{"compound": "CsAgCl2", "space_group": "No. 123", "method": "DFT-PBEsol", "crystal density [g/cm3]": 4.155, "average nearest-neighbour interatomic distance [Å]": 3.128, "average distance between Cs and its 6 nearest neighbours [Å]": 3.146, "average distance between Ag and its 6 nearest neighbours [Å]": 3.146}
{"compound": "Si", "system": "(1 1 1) facet, d_slab = 15.7 Å, hydrogen termination", "method": "HSE06@PBE", "ionization potential (IP) [eV]": 5.04}
{"compound": "SnGeSi", "space_group": "No. 156", "system": "neutral missing Si atom (next to 3 Ge and 1 Sn), 24-atom cell, μi = μi(pure element)", "method": "PW91", "remark": "doubtful: it includes the strain energy of another functional's geometry", "E_form [eV]": 1.49}
{"compound": "ordered In0.5Ga0.5P0.25As0.75", "space_group": "No. 160", "method": "DFT (LDA)", "lattice parameter a [Å]": 4.077, "lattice parameter c [Å]": 40.20, "crystal density [g/cm3]": 5.378, "average nearest-neighbour interatomic distance [Å]": 2.462, "closest atom–atom distance [Å]": 2.421}
{"compound": "W5Mo2", "space_group": "No. 12", "system": "(0 0 1) facet, film thickness 5.3 Å", "method": "optB88-vdW", "D(E) averaged from about 0.2 eV below to about 0.2 eV above EF [states/eV per atom]": 1.134}
{"compound": "ReO3-type WO3", "system": "neutral missing W atom, supercell of 32 atoms", "method": "DFT-PBE", "M_tot per cell [μB]": 6, "maximum local spin moment [μB]": 0.734}
{"compound": "ordered Hf0.5Ti0.5O2", "space_group": "No. 18", "measured": "HfTiO4 (orthorhombic alpha-PbO2 type, disordered, Pbcn): formation enthalpy = -2034 kJ/mol (powder, 298 K, oxide-melt solution calorimetry with tabulated oxide enthalpies)", "method": "DFT-PBE", "remark": "doubtful: it includes the strain energy of another functional's geometry", "formation energy [eV/atom]": -3.27}
{"compound": "SnGeSiN4", "space_group": "No. 9", "system": "Ga replacing Sn, 1 out of 4", "method": "TPSS", "M_tot per cell [μB]": 0.998, "maximum local spin moment [μB]": 0.127}